Computed values

## HfWNbC3 (No. 156)
mBEEF results
density of states within about 0.2 eV of the Fermi level: 0.333 states/eV per atom

## Y3Co7Ni2 (R-3m)
DFT-LDA results
remark: doubtful: it includes the strain energy of another functional's geometry
energy of formation: -0.2 eV/atom

## Cd4MnSe4Te (I-4)
r²SCAN+rVV10 results
energy of formation: -0.7 eV/atom

## CaRuFeP2 (No. 119)
hybrid DFT (HSE06) results
remark: doubtful: it includes the strain energy of another functional's geometry
energy of formation: -0.7 eV/atom

## Ti4AlN4 (No. 87)
PBEsol+DMFT results
largest lasting moment of a d shell in the paramagnet: 0.108 μB
largest instantaneous moment of a d shell: 1.482 μB
mass enhancement of the quasiparticles: 1.191

## Kr (Fm-3m), at 2 GPa
DFT (r2SCAN) results
theoretical band gap: 8.2 eV
observed: Kr (solid, Fm-3m) at ambient pressure: band gap = 11.62 eV (4.2 K, exciton absorption series limit)

## Ta3ReS8 (No. 187), +1.5% (0001) biaxial strain
r²SCAN+D3(BJ) results
strain normal to the (0001) plane: -0.266 %

## Ba2Ca2Cd2AsPBi2 (Cm)
SOGGA results
volume: 30 Å³/atom

## Mn4Si7 (P-4c2), +1.6% uniaxial strain along [001]
hybrid DFT (HSE06) results
theoretical smallest direct gap: 1.437 eV
observed: Mn4Si7 (P-4c2): smallest direct gap = 0.9 eV (film, optical absorption)

## orthorhombic SrSnO3 (No. 62), [001]–[010] shear strain: +3.6%
hybrid DFT (HSE06) results
theoretical band gap: 3.6 eV
observed: unstrained SrSnO3 (Pnma): band gap = 4.0 eV (approximate value)

## Mo2SnC (No. 160)
vdW-DF3-opt2 results
density of states within about 0.2 eV of the Fermi level: 0.704 states/eV per atom
mean Fermi velocity: 3.944 10⁵ m/s

## Ti5Co4Ag (No. 123), +1.5% uniaxial deformation along [110]
DFT (PBEsol) results
lattice constant a: 2.912 Å
lattice constant c: 15.88 Å
density: 7.191 g/cm³
mean distance to the nearest neighbour: 2.550 Å
shortest distance from Ag to its first shell of neighbours: 2.860 Å
longest distance from Ag to its first shell of neighbours: 2.912 Å

## Ti4PdCu (I422)
optB88-vdW results
remark: doubtful: it includes the strain energy of another functional's geometry
energy relative to the P4/mmm structure: 130.6 meV/atom

## Fe3CoPd2Ni6 (P4mm), +1.5% biaxial strain in the (110) plane, other dimensions held
hybrid DFT (HSE06) results
density of states within about 0.4 eV of the Fermi level: 0.289 states/eV per atom
spin polarisation near the Fermi level: -27.59 %
largest spin moment on one atom: 3.584 μB

## Zn2Ge2PAs3 (No. 42)
DFT (r2SCAN) results
volume: 22 Å³/atom

## C18H4Cl4As4S4 (P-1), -1.5% uniaxial strain along [001]
r²SCAN+D4 results
theoretical band gap: 0.9 eV

## IrCo2NiSi4 (No. 47)
revTPSS results
remark: doubtful: it includes the strain energy of another functional's geometry
energy of formation: -0.5 eV/atom

## SiN2O7 (P63/m)
DFT (PBEsol) results
volume: 10 Å³/atom

## PdCoO2 delafossite, [1-100]–[0001] shear strain: +4.5%
hybrid DFT (HSE06) results
density of states within about 0.2 eV of the Fermi level: 0.077 states/eV per atom
energy relative to the unstrained cell: 4.414 meV/atom
shear stress: 3.103 GPa

## Na2BeGeAs2 (P3m1)
DFT (PBEsol) results
elastic constant C33: 53.73 GPa
elastic constant C44: 8.10 GPa
median energy of the optical transitions: 3.120 eV
Poisson's ratio (Hill average): 0.275

## Pt6AgAu (No. 123), +3% (001) biaxial strain
DFT (r2SCAN) results
density of states within about 0.2 eV of the Fermi level: 0.888 states/eV per atom
mean in-plane stress, positive in tension: 4.791 GPa

## MoCu3 (No. 225), in the TiCu3 lattice
DFT (r2SCAN) results
density of states within about 0.2 eV of the Fermi level: 0.716 states/eV per atom
mean Fermi velocity: 2.831 10⁵ m/s

## GdNbO4 (C2/c), +3% biaxial strain in the (001) plane
DD-PBE0 results
largest spin moment on one atom: 6.835 μB

## Cu2GaFeO4 (No. 187), [1-100]–[0001] shear strain: +1.5%
DFT (PBEsol) results
density of states within about 0.4 eV of the Fermi level: 0.367 states/eV per atom
spin polarisation near the Fermi level: -91.12 %
largest spin moment on one atom: 0.922 μB